Computed values

r2SCAN, harmonic predicts that tetragonal zirconium oxysulfide has a lowest Γ-point optical phonon frequency (r2SCAN, negative if imaginary) of 166 cm⁻¹, a r2SCAN wavenumber of the highest optical mode at Γ excluding the non-analytical term of 571 cm⁻¹, a lowest cell-doubling phonon frequency (r2SCAN, negative if imaginary) of 86 cm⁻¹, a largest imaginary phonon frequency (r2SCAN, given as negative, 0 if none) of 0 cm⁻¹, an upper limit of the r2SCAN phonon spectrum of 647 cm⁻¹ and an average phonon frequency (r2SCAN) of 315 cm⁻¹.

r2SCAN+rVV10, harmonic gives Cs2SbH (space group I4mm) a lowest Γ-point optical phonon frequency (r2SCAN, negative if imaginary) of 52 cm⁻¹, a r2SCAN wavenumber of the highest optical mode at Γ excluding the non-analytical term of 1760 cm⁻¹, a lowest cell-doubling phonon frequency (r2SCAN, negative if imaginary) of 19 cm⁻¹, a largest imaginary phonon frequency (r2SCAN, given as negative, 0 if none) of 0 cm⁻¹, an upper limit of the r2SCAN phonon spectrum of 1772 cm⁻¹ and an average phonon frequency (r2SCAN) of 235 cm⁻¹.

r2SCAN, harmonic predicts that Na4Li7Cu3SnTe9 (space group C222_1) has a lowest Γ-point optical phonon frequency (r2SCAN, negative if imaginary) of 17 cm⁻¹, a r2SCAN wavenumber of the highest optical mode at Γ excluding the non-analytical term of 385 cm⁻¹, a lowest cell-doubling phonon frequency (r2SCAN, negative if imaginary) of 9 cm⁻¹, a largest imaginary phonon frequency (r2SCAN, given as negative, 0 if none) of 0 cm⁻¹, an upper limit of the r2SCAN phonon spectrum of 385 cm⁻¹ and an average phonon frequency (r2SCAN) of 159 cm⁻¹.

r2SCAN, harmonic gives InPaO4 (space group C2/c) a lowest Γ-point optical phonon frequency (r2SCAN, negative if imaginary) of 103 cm⁻¹, a r2SCAN wavenumber of the highest optical mode at Γ excluding the non-analytical term of 656 cm⁻¹, a lowest cell-doubling phonon frequency (r2SCAN, negative if imaginary) of 60 cm⁻¹, a largest imaginary phonon frequency (r2SCAN, given as negative, 0 if none) of 0 cm⁻¹, an upper limit of the r2SCAN phonon spectrum of 664 cm⁻¹ and an average phonon frequency (r2SCAN) of 317 cm⁻¹.

r2SCAN, harmonic predicts that FeCo2Pd2Pt (space group Amm2) has a lowest Γ-point optical phonon frequency (r2SCAN, negative if imaginary) of 95 cm⁻¹, a r2SCAN wavenumber of the highest optical mode at Γ excluding the non-analytical term of 232 cm⁻¹, a lowest cell-doubling phonon frequency (r2SCAN, negative if imaginary) of 32 cm⁻¹, a largest imaginary phonon frequency (r2SCAN, given as negative, 0 if none) of 0 cm⁻¹, an upper limit of the r2SCAN phonon spectrum of 253 cm⁻¹ and an average phonon frequency (r2SCAN) of 160 cm⁻¹.

r2SCAN, harmonic gives SrF2 (space group Pnma) a lowest Γ-point optical phonon frequency (r2SCAN, negative if imaginary) of 60 cm⁻¹, a r2SCAN wavenumber of the highest optical mode at Γ excluding the non-analytical term of 375 cm⁻¹, a lowest cell-doubling phonon frequency (r2SCAN, negative if imaginary) of 38 cm⁻¹, a largest imaginary phonon frequency (r2SCAN, given as negative, 0 if none) of 0 cm⁻¹, an upper limit of the r2SCAN phonon spectrum of 427 cm⁻¹ and an average phonon frequency (r2SCAN) of 213 cm⁻¹. Experimentally, SrF2 (fluorite, Fm-3m) has a highest zone-centre phonon of 383 cm⁻¹ (300 K).

r2SCAN, harmonic gives Cd2SiO4 (space group I4/mmm) a lowest Γ-point optical phonon frequency (r2SCAN, negative if imaginary) of 102 cm⁻¹, a r2SCAN wavenumber of the highest optical mode at Γ excluding the non-analytical term of 795 cm⁻¹, a lowest cell-doubling phonon frequency (r2SCAN, negative if imaginary) of -294 cm⁻¹, a largest imaginary phonon frequency (r2SCAN, given as negative, 0 if none) of -294 cm⁻¹ and an upper limit of the r2SCAN phonon spectrum of 915 cm⁻¹.

r2SCAN+rVV10, harmonic gives Rb2HgP (space group R-3m) a lowest Γ-point optical phonon frequency (r2SCAN, negative if imaginary) of 27 cm⁻¹, a r2SCAN wavenumber of the highest optical mode at Γ excluding the non-analytical term of 322 cm⁻¹, a lowest cell-doubling phonon frequency (r2SCAN, negative if imaginary) of 13 cm⁻¹, a largest imaginary phonon frequency (r2SCAN, given as negative, 0 if none) of 0 cm⁻¹, an upper limit of the r2SCAN phonon spectrum of 351 cm⁻¹ and an average phonon frequency (r2SCAN) of 93 cm⁻¹.

r2SCAN+rVV10, harmonic predicts that ZnCO3·5H2O (space group P-1) has a lowest Γ-point optical phonon frequency (r2SCAN, negative if imaginary) of 54 cm⁻¹, a r2SCAN wavenumber of the highest optical mode at Γ excluding the non-analytical term of 3702 cm⁻¹, a lowest cell-doubling phonon frequency (r2SCAN, negative if imaginary) of 35 cm⁻¹, a largest imaginary phonon frequency (r2SCAN, given as negative, 0 if none) of 0 cm⁻¹, an upper limit of the r2SCAN phonon spectrum of 3703 cm⁻¹ and an average phonon frequency (r2SCAN) of 1076 cm⁻¹.

r2SCAN, harmonic predicts that FePd7Be8 (space group Pm-3m) has a lowest Γ-point optical phonon frequency (r2SCAN, negative if imaginary) of 85 cm⁻¹, a r2SCAN wavenumber of the highest optical mode at Γ excluding the non-analytical term of 527 cm⁻¹, a lowest cell-doubling phonon frequency (r2SCAN, negative if imaginary) of 71 cm⁻¹, a largest imaginary phonon frequency (r2SCAN, given as negative, 0 if none) of 0 cm⁻¹, an upper limit of the r2SCAN phonon spectrum of 527 cm⁻¹ and an average phonon frequency (r2SCAN) of 291 cm⁻¹.

r2SCAN, harmonic gives germanium dioxide (GeO2) (space group C2/m) a lowest Γ-point optical phonon frequency (r2SCAN, negative if imaginary) of 105 cm⁻¹, a r2SCAN wavenumber of the highest optical mode at Γ excluding the non-analytical term of 833 cm⁻¹, a lowest cell-doubling phonon frequency (r2SCAN, negative if imaginary) of 31 cm⁻¹, a largest imaginary phonon frequency (r2SCAN, given as negative, 0 if none) of 0 cm⁻¹, an upper limit of the r2SCAN phonon spectrum of 834 cm⁻¹ and an average phonon frequency (r2SCAN) of 448 cm⁻¹. Measurements on GeO2 (rutile, P42/mnm) find a highest zone-centre phonon of 870 cm⁻¹ (B2g Raman).

r2SCAN+rVV10, harmonic predicts that CO2 (space group P42/mnm) (remark: relaxed again to a volume 8% smaller than its try's) has a lowest Γ-point optical phonon frequency (r2SCAN, negative if imaginary) of 109 cm⁻¹, a r2SCAN wavenumber of the highest optical mode at Γ excluding the non-analytical term of 2366 cm⁻¹, a lowest cell-doubling phonon frequency (r2SCAN, negative if imaginary) of 49 cm⁻¹, a largest imaginary phonon frequency (r2SCAN, given as negative, 0 if none) of 0 cm⁻¹, an upper limit of the r2SCAN phonon spectrum of 2431 cm⁻¹ and an average phonon frequency (r2SCAN) of 621 cm⁻¹. In the lab, CO2 (alpha-CO2 (cubic), Pa-3) shows a highest zone-centre phonon of 2344 cm⁻¹ (film, 65 K, infrared transmission spectroscopy).